At the r²SCAN level, rhombohedral CdCN$_{2}$ (cadmium carbodiimide) in R-3m, No. 166 (under biaxial strain of -0.8% in the (0001) plane) shows a volume of 13.2 Å³/atom. Experimentally, unstrained CdCN2 (R-3m) has a volume of 13.10 Å³/atom (diffraction).
At the TM level, monoclinic AuSnP in C2, No. 5 shows a volume of 21.7 Å³/atom.
At the rSCAN level, tetragonal LiCa$_{2}$AlSe$_{4}$ in I-4, No. 82 shows a volume of 28.8 Å³/atom.
At the PET-OMat-S (machine-learned potential) level, monoclinic La$_{2}$Mn$_{2}$CGa$_{2}$ in C2/m, No. 12 shows a volume of 19.3 Å³/atom.
At the PET-OMAD-S (machine-learned potential) level, orthorhombic Ba$_{3}$Ge$_{2}$Si$_{2}$ in Immm, No. 71 (under biaxial strain of +0.75% in the (001) plane) shows a volume of 28.7 Å³/atom.
According to vdW-DF-cx, tetragonal F (elemental fluorine) in I4/m, No. 87 (under an applied pressure of 8 GPa) has a volume of 10.9 Å³/atom.
At the r²SCAN level, scheelite-type barium tungsten oxide in I4$_{1}$/a, No. 88 (under biaxial strain of -0.75% in the (001) plane) shows a volume of 16.7 Å³/atom.
According to r²SCAN, tetragonal Cd$_{4}$Ag$_{5}$ in I4/mmm, No. 139 has a volume of 18.7 Å³/atom.
At the PBEsol level, orthorhombic AgInTeS in I2$_{1}$2$_{1}$2$_{1}$, No. 24 (-2% strain applied along the [100] axis) shows a volume of 27.9 Å³/atom.
According to PET-OMat-S (machine-learned potential), beta-silver gallate (under biaxial strain of -1% in the (100) plane) has a volume of 14.1 Å³/atom. Experimentally, unstrained AgGaO2 (Pna21) has a volume of 13.59 Å³/atom (293 K, diffraction).
At the r²SCAN level, Ca4PbSeI2 in P2/m shows a volume of 33.6 Å³/atom.
At the r²SCAN level, Fe2In3 in P-3m1 (+1% biaxial strain in the (0001) plane) shows a volume of 19.6 Å³/atom.
According to MACE-MPA-0 (machine-learned potential), orthorhombic MgSc$_{3}$C in Cmmm, No. 65 has a volume of 19.6 Å³/atom.
At the r²SCAN level, Zr3TaC2 in C2/m shows a volume of 16.3 Å³/atom.
At the r²SCAN level, cubic Pd$_{3}$Se$_{4}$ in Fd-3m, No. 227 shows a volume of 21.0 Å³/atom.
At the EAM (force field) level, hexagonal Ti$_{4}$Al$_{3}$ in P6/mmm, No. 191 (+1% strain applied along the [11-20] axis) (remark: doubtful: it relaxed to a cell whose proportions differ from the given one's by over 8%) shows a volume of 16.8 Å³/atom.